DFT results

At the DFT-PBEsol level, Ta2Ba3RaO9 (space group P3, trigonal) shows a V/N of 16.5 Å³ per atom.
At the PBE0 level, ReO3-type ZrCaF6 shows a V/N of 19.5 Å³ per atom.
At the DFT (r2SCAN) level, RhLiAs (space group P63/mmc, hexagonal) shows a V/N of 14.1 Å³ per atom.
According to r²SCAN+rVV10, Sc3SbSe6 (space group C2/m, monoclinic) has a V/N of 25.4 Å³ per atom.
At the DFT-PBE level, Ga3Fe (space group P42/mnm, tetragonal) shows a V/N of 16.1 Å³ per atom. Experimentally, it has a volume of 16.07 Å³/atom (diffraction).
According to r²SCAN+rVV10, Ce2SbAs (space group R-3m, rhombohedral) has a V/N of 30.6 Å³ per atom.
At the DFT (r2SCAN) level, WHgBa2O6 (space group I4/m, tetragonal) shows a V/N of 15.1 Å³ per atom.
According to DFT-PBE, Lu4Pr2O9 (space group C2/m, monoclinic) has a V/N of 14.3 Å³ per atom.
According to DFT (r2SCAN), Sr2FeSnO6 (space group P4/mmm) has a V/N of 12.4 Å³ per atom.
According to DFT-PBE, Er2SrBaSe3S2 (space group Cmc21, orthorhombic) has a V/N of 28.2 Å³ per atom.
At the r²SCAN+rVV10 level, AuK6O2I (space group Fm-3m, cubic) shows a V/N of 28.4 Å³ per atom.
At the r²SCAN+rVV10 level, CuMgYP2 (space group P3m1, trigonal) shows a V/N of 18.7 Å³ per atom.